{"compound": "zirconium niobium molybdenum sulfide ZrNbMo₂S₈", "space_group": "P6̄m2", "method": "vdW-DF3-opt1", "theoretical band gap [eV]": 0.00}
{"compound": "AgCrP₂S₆", "space_group": "P2/c", "system": "under uniaxial strain of +1.2% in the [001] direction", "method": "HSE06", "remark": "not the ground state; doubtful: the step to a band edge, which was taken from another method's bands, may not hold here", "theoretical band gap [eV]": 2.13, "lab value": "unstrained AgCrP2S6 (P2/c): optical gap 1.32 eV (300 K, absorption onset from transmission and reflection)"}
{"compound": "FePdCu₂ intermetallic", "space_group": "I4̄m2", "system": "parallel spin alignment", "method": "LDA", "theoretical band gap [eV]": 0.00}
{"compound": "Co4PtPd2Ni3", "space_group": "P4mm", "method": "HSE06", "theoretical band gap [eV]": 0.00}
{"compound": "Ag₅ClTe₂", "space_group": "C2/m", "method": "PBE0-1/3", "theoretical band gap [eV]": 3.34}
{"compound": "ClI₅K₂Na₄", "space_group": "C2/m", "method": "DSH", "theoretical band gap [eV]": 5.88}
{"compound": "orthorhombic CaO₃Zr", "method": "GW (G₀W₀@HSE06)", "theoretical band gap [eV]": 6.35}
{"compound": "Nb₇Mo intermetallic", "space_group": "I4/mmm", "method": "HSE06", "theoretical band gap [eV]": 0.00}
{"compound": "Fe₂Co₉Cu intermetallic", "space_group": "P4/mmm", "method": "mTASK", "theoretical band gap [eV]": 0.00}
{"compound": "silver mercury fluoride AgHgF₃", "space_group": "Pm3̄m", "method": "r²SCAN+SOC", "theoretical band gap [eV]": 0.00}
{"compound": "Y2IrCo3", "space_group": "R-3m", "method": "HSE06", "theoretical band gap [eV]": 0.00}
{"compound": "Nb₄AlSn intermetallic", "space_group": "I422", "method": "MS1", "theoretical band gap [eV]": 0.00}